DFT results

Crystal; Symmetry; Functional; Remark; Mean atomic volume [Å³ per atom]; measured
rhombohedral NbTa2C2; R-3m; DFT-PBEsol; -; 12.6; -
4Hb-TaS2; P63/mmc; HSE06+D3(BJ); -; 17.8; TaS2 (Fmm2): volume = 35.06 Å³/atom (diffraction)
YGaTe2; Amm2; DFT-r2SCAN; doubtful: this method may have relaxed the cell to another structure than the given one; 26.9; -
rhombohedral ordered PbS0.25Se0.5Te0.25; R3m; r²SCAN+SOC; -; 30.1; -